{"formula": "Ta3Te", "sg": "Pm-3n", "xc": "r²SCAN", "V/N [Å³ per atom]": 18}
{"formula": "Cu2ScAlO4", "sg": "R-3m", "case": "1 + 1 superlattice", "xc": "DFT-LDA", "V/N [Å³ per atom]": 11}
{"formula": "Co6NiPt", "sg": "P4/mmm", "case": "2 + 2 superlattice", "xc": "EAM (force field)", "V/N [Å³ per atom]": 12}
{"formula": "strontium oxide", "sg": "P6_3/mmc", "xc": "HSE", "V/N [Å³ per atom]": 17, "measured": "SrO (Fm-3m): volume = 17.01 Å³/atom (diffraction)"}